Simulation summary

Task: estimate the DFT (PBEsol) result for cubic perovskite cesium trichlorostannate.
Answer: harmonic mean of the directional hole effective masses 0.064 mₑ, shear modulus (VRH average) 10.48 GPa, Hill-averaged Young's modulus 27.74 GPa, C11 59.39 GPa and C12 9.53 GPa

Q: What does DFT (PBE) give for PbSb2O6-type SrSb2O6 (P-31m) (-1.2% biaxial strain in the (0001) plane)?
A: The volume per atom is 14.9 Å³/atom.
In the lab, unstrained SrSb2O6 (P-31m) shows a volume of 14.35 Å³/atom (294 K, diffraction).

Q: What does r2SCAN meta-GGA give for Si2CGe (Pmm2, No. 25) (+6.75% [100]/[001] shear strain)?
A: The average DOS within approximately ±0.2 eV of the Fermi level is 0.123 states/eV per atom.

Task: estimate the r2SCAN meta-GGA result for Co4B3 (C2/c, No. 15).
Answer: average DOS within approximately ±0.4 eV of the Fermi level 0.882 states/eV per atom